1. PrGaSb₂ [C222₁, No. 20]: PBEsol, quasi-harmonic to first order DFT-PBEsol average linear TEC in the range 300–1000 K 12.6 ×10⁻⁶ K⁻¹, mean linear thermal expansivity at room temperature calculated with the PBEsol functional 12.3 ×10⁻⁶ K⁻¹, average Grüneisen parameter at room temperature (PBEsol) 1.54, PBEsol temperature derivative of pressure at constant volume at room temperature 2.38 MPa/K
2. heterogenite-3R (cobalt oxide hydroxide): PBEsol atomic volume 7.5 Å³ per atom; vs lab value: CoO2H (P63/mmc): volume 7.77 Å³/atom (diffraction)
3. sulvanite-type copper tantalum telluride, gap: HSE06, wavelength: 1550, thickness: 500: r2SCAN+rVV10 theoretical Kane energy EP of the lowest direct interband transition 0.00 eV
4. Tl2NiMnO6 [R3], transition: Curie: r2SCAN+U fit to orders paramagnetic Curie temperature θp by total-energy mapping of magnetic orders 184 K, magnon band width W_mag (fit to spin configurations) 114 meV, spin-wave stiffness constant from a fit to the energies of magnetic configurations 79 meV Å²
5. Sc₂(SCN)₄S [C2/m, No. 12]: LDA ε(0) 10.0
6. arsenic tritelluride (As₂Te₃) [P6₃mc, No. 186]: rev-vdW-DF2 theoretical density 6.23 g/cm³; vs lab value: As2Te3 (monoclinic, C2/m): density 6.25 g/cm³
7. pilsenite (Bi4Te3) [R-3m]: r2SCAN avg. screening shift (Te 3d5/2) 0.45 eV
8. palladium dioxide (PdO₂) [P3̄m1, No. 164]: r2SCAN+rVV10 atomic volume 11.1 Å³ per atom
9. Li₄(BH₄)Cl₃ [Cmc2₁, No. 36]: r2SCAN ε(0) 5.2
10. La₂ScBi₃Te₂ [I4/mmm, No. 139]: r2SCAN E_form -1.24 eV/atom
11. Cs₂S₂O₅ [P2₁/m, No. 11]: r2SCAN+rVV10 theoretical density 3.86 g/cm³, formation energy with respect to competing phases 97 meV atom⁻¹, cohesive energy Ec 4.19 eV/atom
12. BaIr2Al9 [P6/mmm]: PBEsol 300 K nanowire resistivity for a square cross section 8 nm on a side 38.3 uOhm cm
13. Ca₃Dy₃(BO₃)₅ [P6₃mc, No. 186]: PBEsol E_form -3.06 eV/atom
14. PbPdS [P213]: r2SCAN+rVV10 total magnetic moment per atom 0.00 Bohr magnetons per atom
15. SmInSe₂ [R3̄m, No. 166]: HSE06 (remark: 4f levels left out) theoretical band gap 0.98 eV
16. ZnAl₃HfN₅ [P3m1, No. 156]: r2SCAN theoretical density 5.92 g/cm³, formation energy with respect to competing phases 16 meV atom⁻¹, cohesive energy Ec 5.69 eV/atom